When C14 Cr$_{2}$Ti (No. 194) is calculated with SCAN, the compression modulus is 218 GPa. Experiment gives it a bulk modulus of 159 GPa (C14).
When CuInTe2 (I-42d) is calculated with rVV10, the compression modulus is 43 GPa. In experiments on it, the bulk modulus is 36 GPa.
We ran r2SCANh on Re2P (Pnma) and found that its compression modulus is 331 GPa. Experimentally, it has a bulk modulus of 304 GPa (powder).
We ran RPBE on perovskite potassium zinc trifluoride and found that its compression modulus is 59 GPa. In experiments on it, the bulk modulus is 77.6 GPa (from measured elastic constants).
When paraelectric caesium dihydrogen phosphate is calculated with HSE06 hybrid DFT, the compression modulus is 22 GPa.
When rock-salt sodium iodide is calculated with revPBE, the compression modulus is 12 GPa. In experiments on it, the bulk modulus is 14.87 GPa (298 K, isothermal).
When CsCl-type CsBr (Pm-3m) is calculated with r2SCANh, the compression modulus is 16 GPa. Experiment gives it a bulk modulus of 15.93 GPa (cesium chloride, single crystal, from stiffness constants).
We ran MS2 on β-alumina (NaAl$_{11}$O$_{17}$) and found that its compression modulus is 165 GPa. Measurements on it find a bulk modulus of 150 GPa (β-Al2O3).